Calculated properties

formula & symmetry & case & theory & remark & result & measured \\
\hline
VZrHf$_2$N$_4$ & P4mm & - & DFT (PBEsol) & not the ground state & V/N 11.0 Å³ per atom & - \\
Cu3As & Pm-3m & - & HSE06 hybrid DFT & - & enthalpy of formation 0.23 eV/atom & Cu3As (phase not stated): formation enthalpy -2.8 kcal/mol (298 K) \\
In3GaTe10 & Cm & - & PET-MAD-S 1.6+D3(BJ) (machine-learned potential) & - & enthalpy of formation -0.31 eV/atom & - \\
Ga3AlAsN3 & Pm & - & DFT (PBEsol) & without LO-TO splitting & highest-frequency Γ mode without LO–TO splitting 595 cm^-1 & - \\
Mg$_4$KAs$_3$ & P4/mmm & - & r2SCAN meta-GGA & without LO-TO splitting & highest-frequency Γ mode without LO–TO splitting 319 cm^-1 & - \\
SnCoLa$_3$ & Pm$\bar{3}$m & +0.8% biaxial strain parallel to (111) & HSE06 hybrid DFT & - & electronic density of states near the Fermi level (within about 0.2 eV) 0.591 states/eV per atom; total energy per atom referenced to zero strain 1.261 meV per atom; mean in-plane stress (negative in compression) 0.863 GPa & - \\
In$_2$CS & I$\bar{4}$2d & - & DFT (PBEsol) & - & V/N 20.4 Å³ per atom & - \\
Co$_5$Rh & P4/mmm & - & r2SCAN meta-GGA & - & min. optical phonon freq. at Γ (imag. as negative) 106.1 cm^-1 & - \\
CrB-type yttrium monosilicide & - & +1.6% strain along [100], no Poisson relaxation & r2SCAN meta-GGA & - & avg. NN distance r$_{NN}$ 2.741 Å; shortest Si–neighbor distance in the first coordination shell 2.501 Å; longest center-to-vertex distance in the Si coordination polyhedron 2.501 Å & - \\
BeZnSe$_2$ & I$\bar{4}$2d & +4.5% shear, axes [110] and [001] & DFT (PBEsol) & without LO-TO splitting & highest-frequency Γ mode without LO–TO splitting 528 cm^-1 & - \\
Fe$_2$Sr$_2$OSe$_2$F$_2$ & I4/mmm & at 4 GPa & r2SCAN meta-GGA & doubtful: two programs disagree under PBEsol & electronic density of states near the Fermi level (within about 0.2 eV) 0.228 states/eV per atom; spin polarization P close to the Fermi level -99.77 % & - \\
Cd$_4$ZnBeSe$_6$ & Cm & cell parameters taken from BeZnCd$_4$S$_6$ & r2SCAN meta-GGA & - & avg. NN distance r$_{NN}$ 2.321 Å; mean first-shell distance ⟨R⟩ for the Se site 2.406 Å & - \\
Hf$_4$SnO$_9$ & C2 & - & r2SCAN meta-GGA & - & enthalpy of formation -3.21 eV/atom & - \\
β-KrF2 & P42/mnm & - & r2SCAN+rVV10 & - & a 4.480 Å; unit cell dimension c 5.733 Å; calculated density 3.515 g cm⁻³; avg. NN distance r$_{NN}$ 1.900 Å & a = 4.585, c = 5.827 Å (193 K); KrF2 (solid): density 3.24 g/cm³ \\
NbIrRhPt & Pmmm & - & HSE06 hybrid DFT & - & enthalpy of formation -0.74 eV/atom & - \\
AlBP2 & P-4m2 & at 8 GPa & HSE06 hybrid DFT & - & theoretical energy band gap 1.20 eV & - \\